First-principles data

Q: What does DFT (PBE) give for MnWSi2 (Amm2, #38)?
A: The near-Fermi-level density of states (DOS, window half-width ≈ 0.4 eV) is 0.702 states/eV per atom.

Task: estimate the Stillinger-Weber (force field) result for ZnHgSTe (P3m1).
Answer: C44 21.65 GPa and highest phonon frequency at q = 0 for the cell used in the calculation 399.8 1/cm

Q: What does rev-vdW-DF2 give for an isolated sheet of BP (parallel bilayer, B-on-B stacking)?
A: The IP is 5.0 eV.

Q: What does DFT (r2SCAN) give for K2SeBr3Cl3 (R-3m, #166) ((2,2) superlattice)?
A: The enthalpy of formation is -1.2 eV/atom.

Task: estimate the PBE+D3(BJ) result for 3R-WS2 (R3m).
Answer: average volume per atom 17 Å3/atom
As measured, WS2 (R3m) has a volume of 17.74 Å³/atom (diffraction).

Q: What does SevenNet-0 (machine-learned potential) give for ZrSnGeSiO8 (Pm) (1 + 1 superlattice)?
A: The average volume per atom is 11 Å3/atom.

Task: estimate the PBE+D3(BJ) result for a sheet of InSbSe2Te (two layers, parallel, Te over In) (remark: doubtful).
Answer: electron affinity (EA) 5.6 eV

Task: estimate the DFT (PBEsol) result for Cs2CdPbBr6 (P4/mmm, #123) ((1,1) superlattice).
Answer: average volume per atom 37 Å3/atom

Q: What does DFT (PBE) give for Nb2CO (R-3m, #166)?
A: The near-Fermi-level density of states (DOS, window half-width ≈ 0.4 eV) is 0.339 states/eV per atom.

Q: What does DFT (PBEsol) give for CoPdBiAs (Pmm2)?
A: The near-Fermi-level density of states (DOS, window half-width ≈ 0.4 eV) is 0.734 states/eV per atom.

Task: estimate the DFT (PBEsol) result for ordered Ta0.5Nb0.5WGeSi3 (Pm, #6) ((1,1) superlattice).
Answer: computed energy gap 0.0 eV

Q: What does DFT (r2SCAN) give for an isolated sheet of PtTe (bilayer, 180° twist, Te on top of Te)?
A: The work function φ is 4.7 eV.